According to PBE0, ZnMgNaBO$_{3}$Br$_{2}$ (R3) has a cell volume per atom of 21 A^3/atom.

At the r2SCAN level, GaInZn$_{4}$O$_{7}$ (P6$_{3}$/mmc) (under uniaxial strain of +1% in the [1$\bar{1}$00] direction) shows a unit cell dimension a of 3.300 Å, a c lattice constant of 32.76 Å, a crystallographic density D$_{x}$ of 6.044 g/cm3, an average nearest-neighbor distance of 1.969 Å, a shortest Zn–neighbor distance in the first coordination shell of 1.957 Å and a distance from Zn to its farthest first-shell neighbor of 1.994 Å. When unstrained GaInZn4O7 (P63/mmc) is measured, a = 3.285, c = 32.906 Å (single crystal, single-crystal XRD).

At the MS-B86bl level, hcp Mg (P63/mmc) (-3.6% uniaxial strain along [11-20]) (remark: doubtful) shows an E(ε) − E(0) of 5.607 meV atom⁻¹.

According to rMGGAC, VMnInBr$_{6}$ (P312) has a density of states within about 0.2 eV of the Fermi energy of 0.542 states/eV per atom, a spin polarization near E$_{F}$ of 99.03 % and a largest local spin magnetic moment μ$_{spin}$ of 4.492 Bohr magnetons.

According to HSE06, AgAuSn8 (C222) (+2% biaxial strain in the (100) plane, other dimensions held) has a calculated E$_{g}$ of 0.0 eV.

According to optB88-vdW, SnZr$_{2}$S$_{3}$Se$_{3}$ (P3m1) (remark: doubtful: it includes the strain energy of another functional's geometry) has an enthalpy of formation of -1.1 eV per atom.

According to PBEsol on HSE06 bands+SOC, Ag$_{2}$MgSiS$_{4}$ (P$\bar{4}$2m) has a μ$_{n}$ (directional avg., T = 300 K) of 173.2 cm²/Vs, a mobility of electrons within the basal plane at T = 300 K of 162.2 cm²/Vs, an electron mobility μ$_{e}$ in the c direction at 300 K of 195.0 cm²/Vs, a μ$_{p}$ at 300 K (isotropic average) of 30.28 cm²/Vs, a μ$_{h}$ (⊥ c, 300 K) of 35.73 cm²/Vs and a μ$_{h}$ along c at 300 K of 19.38 cm²/Vs.

According to PBEsol, Al$_{5}$Rh$_{3}$ (P4mm) (using the Ag$_{3}$Al$_{5}$ cell parameters) has a density of states within about 0.2 eV of the Fermi energy of 0.481 states/eV per atom.

According to PBEsol, CdZn$_{3}$Cu$_{2}$Ru$_{2}$ (Fmmm) ((001)-plane biaxial strain: +2%, cell clamped out of plane) has a calculated E$_{g}$ of 0.0 eV.

According to rVV10, SnHfSe$_{2}$Te$_{2}$ (C2/m) (-1% biaxial strain parallel to (100)) has a lowest zone-centre optic mode frequency (negative when imaginary) of 23.66 cm⁻¹.

According to r2SCAN, NiRuV (P$\bar{6}$m2) has a lowest zone-centre optic mode frequency (negative when imaginary) of -145.1 cm⁻¹.

At the LDA level, WMoSSe3 (Pmn21) shows a cell volume per atom of 19 A^3/atom.

According to r2SCAN, GaAg$_{2}$BO$_{4}$ (I$\bar{4}$) has an enthalpy of formation of -1.5 eV per atom.

According to LC-ωPBE+SOC, AlGa$_{4}$InNP$_{5}$ (Cm) has a calculated min. direct gap of 5.481 eV.

According to SCAN, SnGe$_{4}$ (C2/m) (remark: doubtful: it includes the strain energy of another functional's geometry) has an enthalpy of formation of 0.0 eV per atom.

According to HSE06, AgI$_{3}$ (R$\bar{3}$m) has a cell volume per atom of 41 A^3/atom.

According to PET-MAD-S 1.6 (machine-learned potential), Mo$_{6}$SiAs (Pm$\bar{3}$) has a bulk modulus of 218 GPa.

At the HSE12s level, AgRh$_{2}$La$_{2}$ (P2/m) shows a calculated E$_{g}$ of 0.0 eV.

According to LDA, Fe$_{2}$YMg$_{2}$ (I4/mmm) has a magnetization M of 0.6 Bohr magnetons per atom.

At the r2SCAN level, ZnPd$_{3}$Ag$_{2}$ (P4/mmm) shows a crystallographic density D$_{x}$ of 10.83 g/cm3, an average nearest-neighbor distance of 2.689 Å, a unit cell dimension a of 2.938 Å, a c lattice constant of 10.67 Å and a ⟨d$_{NN}$⟩ (Ag site, 14-fold coordination) of 2.962 Å.

At the WC level, double perovskite ScBa$_{2}$SbO$_{6}$ shows an enthalpy of formation of -2.8 eV per atom.

At the PBEsol+DMFT level, Sn$_{2}$Ag$_{2}$Ni (P$\bar{6}$m2) (using the NiCu$_{2}$Sn$_{2}$ cell parameters) shows a calculated E$_{g}$ of 0.0 eV.

According to PBEsol, ilmenite-type VCoO$_{3}$ (R$\bar{3}$) (remark: doubtful) has a cell volume per atom of 9 A^3/atom.

According to LDA, Al$_{2}$CuZr (P4/mmm) has an enthalpy of formation of -0.5 eV per atom.

According to HSE06, HgGa2PbBr4 (C2/m) has a cell volume per atom of 34 A^3/atom.

According to PBEsol, Ti$_{2}$LaCaO$_{6}$ (R32) has a density of states within about 0.2 eV of the Fermi energy of 0.289 states/eV per atom.

At the evGW@r2SCAN level, Al$_{2}$SrP$_{2}$ (P6$_{3}$/mmc) shows a calculated min. direct gap of 2.313 eV.

At the HSE06 level, xenotime-type LuPO$_{4}$ (pressurized to 6 GPa) shows a calculated min. direct gap of 8.322 eV. In experiments on LuPO4 (I41/amd) at ambient pressure, the optical gap is 8.6 eV (host exciton creation energy).

At the rVV10 level, Ti$_{2}$ZrHf$_{3}$N$_{6}$ (P$\bar{6}$m2) shows a cell volume per atom of 11 A^3/atom.

According to LDA, beta-Si$_{3}$N$_{4}$ (remark: without LO-TO splitting) has a top zone-centre optical mode of 1056 cm⁻¹. When it is measured, the highest zone-centre phonon is 1047 cm⁻¹ (Raman).

At the PBEsol level, CaSrO$_{2}$ (I4$_{1}$/amd) (under uniaxial strain of +1.5% in the [110] direction) shows a cell volume per atom of 15 A^3/atom.

At the HSE06 level, ZrIn2Ga (I4/mmm) (at 1 GPa) shows a calculated E$_{g}$ of 0.0 eV.